| compound | symmetry | case | theory | remark | result | observed |
|---|---|---|---|---|---|---|
| Ca$_{2}$Cu$_{2}$AsSb | P-6m2, no. 187 | (10-10)-plane biaxial strain: -1.2% | MACE-MPA-0 (machine-learned potential) | - | volume 21.7 Å^3/atom | - |
| SrAg2Te2 | P-3m1 | - | r2SCANh | - | volume 29.4 Å^3/atom | - |
| PbTi$_{2}$SnO$_{6}$ | Amm2, no. 38 | (001)-plane biaxial strain: +3.6% | mBEEF | doubtful: it relaxed to a cell whose proportions differ from the given one's by over 8% | volume 14.2 Å^3/atom | - |
| Pb$_{3}$Sn$_{3}$SeS$_{5}$ | Cm, no. 8 | (100)-plane biaxial strain: +0.75% | r2SCANh | - | calculated band gap E$_{g}$ 1.07 eV | - |
| chalcopyrite CuBSe$_{2}$ | I-42d, no. 122 | - | CAM-B3LYP | - | volume 17.2 Å^3/atom | - |
| K4H3Br | Pmmm | - | PET-MAD-S 1.6 (machine-learned potential) | - | polycrystalline shear modulus in the Voigt-Reuss-Hill approximation 10.03 GPa; Young's modulus (Voigt–Reuss–Hill average) 24.62 GPa; maximum zone-centre vibrational frequency of the computational cell 658.5 cm^-1; ν$_{VRH}$ 0.228; speed of sound (longitudinal, polycrystalline) 3.943 km s⁻¹; polycrystalline transverse sound velocity 2.340 km s⁻¹ | - |
| ReIr5 | Cmmm | +3% biaxial strain in the (001) plane | DFT (r2SCAN) | - | volume 14.8 Å^3/atom | - |
| CsRbSn$_{2}$O$_{3}$ | R-3m, no. 166 | - | DFT (LDA) | - | B$_{0}$ 30 GPa | - |
| AgAlTe2 | P-4m2 | - | PET-OMAD-S (machine-learned potential) | - | volume 30.1 Å^3/atom | AgAlTe2 (I-42d): volume 29.31 Å³/atom (diffraction) |
| HfSiGe$_{2}$O$_{8}$ | Cmm2, no. 35 | - | DFT (PBEsol) | without LO-TO splitting | highest phonon wavenumber at q = 0 (without LO–TO splitting) 855 cm^-1 | - |
| B2 RhAl | Pm-3m, no. 221 | (111)-plane biaxial strain: +1% | DFT (r2SCAN) | - | DOS within ~0.2 eV of E$_{F}$ 0.271 states/eV per atom; ⟨v$_{F}$⟩ 5.733 10⁵ m/s; E(ε) − E(0) 3.333 meV/atom; average in-plane stress (σ$_{xx}$ + σ$_{yy}$)/2 (tensile > 0) 3.962 GPa | - |
| Cu$_{2}$C | Fm-3m, no. 225 | - | hybrid DFT (HSE06) | - | calculated band gap E$_{g}$ 0.00 eV | - |
| TiMoN$_{2}$ | Amm2, no. 38 | - | r2SCAN+D3(BJ)+SOC | - | formation energy -1.28 eV per atom | - |
| Sr$_{2}$In$_{2}$Al$_{2}$Te$_{5}$Se$_{3}$ | P1, no. 1 | - | PET-MAD-S 1.6 (machine-learned potential) | - | polycrystalline shear modulus in the Voigt-Reuss-Hill approximation 14.55 GPa; Young's modulus (Voigt–Reuss–Hill average) 36.77 GPa; maximum zone-centre vibrational frequency of the computational cell 359.0 cm^-1; formation energy referenced to the P4/nbm phases of SrInAlTe$_{4}$ and SrInAlSe$_{4}$ 18.21 meV/atom; ν$_{VRH}$ 0.263; speed of sound (longitudinal, polycrystalline) 3.079 km s⁻¹ | - |
| TaRh$_{2}$Ni | P4/mmm, no. 123 | - | DFT (PBEsol) | - | stiffness matrix element C13 215.9 GPa; stiffness matrix element C33 408.2 GPa; stiffness matrix element C44 166.7 GPa; ν$_{VRH}$ 0.287; speed of sound (longitudinal, polycrystalline) 5.777 km s⁻¹; polycrystalline transverse sound velocity 3.158 km s⁻¹ | - |
| KTlSeS | Ima2 | +2.25% uniaxial strain along [010], other dimensions held | DFT (PBEsol) | - | min. optical phonon freq. at Γ (imag. as negative) 40.71 cm^-1 | - |
| HfRuPdGa | I-4m2 | - | DFT (LDA) | - | formation energy -0.70 eV per atom | - |
| MgCdZn$_{2}$S$_{4}$ | R3m, no. 160 | - | DFT (LDA) | - | formation energy -1.05 eV per atom | - |
| NaGeSb | R3m, no. 160 | - | SCAN | - | formation energy -0.23 eV per atom | - |
| AgCu | Pm-3m | on the lattice of PdCu | LAK | - | DOS within ~0.2 eV of E$_{F}$ 0.293 states/eV per atom | - |
| SrHfO$_{3}$ | R-3c, no. 167 | - | hybrid DFT (HSE06) | - | unit cell dimension a 5.797 Å; unit-cell parameter c 14.12 Å; crystallographic density D$_{x}$ 7.614 g/cm³; average distance from each atom to its closest neighbor 2.169 Å | SrHfO3 (orthorhombic perovskite, Pnma): density 7.6 g/cm³ |
| ordered WSi$_{0.5}$Ge$_{0.5}$ | Pmmm, no. 47 | lattice fixed to that of Ti$_{2}$SiGe | DFT (r2SCAN) | - | DOS within ~0.2 eV of E$_{F}$ 0.717 states/eV per atom; ⟨v$_{F}$⟩ 5.638 10⁵ m/s; ħω_p (directional average) 8.033 eV; directionally averaged resistivity–mean free path product 5.696 10⁻¹⁶ Ω m² | - |
| Cu$_{2}$Ga$_{2}$STe$_{3}$ | C2, no. 5 | (001)-plane biaxial strain: +2% | hybrid DFT (HSE06) | without LO-TO splitting | highest phonon wavenumber at q = 0 (without LO–TO splitting) 295 cm^-1 | - |
| RhTeS2 | C2/m | +2.4% biaxial strain in the (001) plane, other dimensions held | hybrid DFT (HSE06) | - | calculated band gap E$_{g}$ 0.00 eV | - |